Computed values

DFT-r2SCAN predicts that tetragonal iridium (I4/mmm) has a volume of 14.7 Å^3/atom. In the lab, Ir (Fm-3m) shows a volume of 14.15 Å³/atom (diffraction). SCAN+rVV10 predicts that monoclinic In2Ga2S3Te (Cm) has a harmonic average of the effective mass of holes over crystal directions of 0.341 m_e.